revPBE gives Pb2SnNbO6 in P4/mmm (at 12 GPa) a N(E) within ~0.2 eV of E_F of 0.502 states/eV per atom.
DFT-PBEsol gives NbW2Mo2 in Fmmm (+2% equibiaxial strain in (100), other strain components zero) a N(E) within ~0.2 eV of E_F of 0.503 states/eV per atom, an E(ε) − E(0) of 23.67 meV/atom and an average in-plane normal stress (+ tensile, − compressive) of 11.83 GPa.
PET-OMat-S (machine-learned potential) predicts that cubic perovskite strontium zirconium oxide has a V/N of 15 Å3/atom. In experiments on SrZrO3 (Pnma), the volume is 13.79 Å³/atom (diffraction).
hybrid DFT (HSE06) gives In3AlSb2As2 in C2 (+1.6% biaxial strain in the (100) plane, other dimensions held) a theoretical minimum vertical band gap of 0.352 eV.
DFT (r2SCAN) gives L12 Pt3Pb in Pm-3m a N(E) within ~0.2 eV of E_F of 0.259 states/eV per atom and a mean magnitude of the group velocity on the Fermi surface of 3.046 10⁵ m/s.
CHGNet 0.3.0 (machine-learned potential) predicts that B2 AlIr in Pm-3m has a V/N of 14 Å3/atom.
DFT (r2SCAN) gives CsHgVF6 in Imma a net magnetization of 0.0 Bohr magnetons per atom.
revTPSS predicts that Ag12Sn3Sb in Pmm2 (-3% [100] uniaxial strain) has a N(E) within ~0.4 eV of E_F of 0.253 states/eV per atom.
DFT-PBE gives MgGa2SiO6 in P-6m2 (remark: doubtful) a c lattice constant of 11.86 Å.
EAM (force field) gives W3Ni2Al4 in C222 a V/N of 16 Å3/atom.
PBE+D3(BJ) predicts that cadmium dichloride in R-3m (+2% strain along [11-20], no Poisson relaxation) (remark: without LO-TO splitting) has a highest-frequency Γ mode without LO–TO splitting of 220 cm-1.
DFT-PBEsol gives AlBN2 in Cm ((100) in-plane biaxial strain of -0.8%) (remark: without LO-TO splitting) a highest-frequency Γ mode without LO–TO splitting of 1141 cm-1.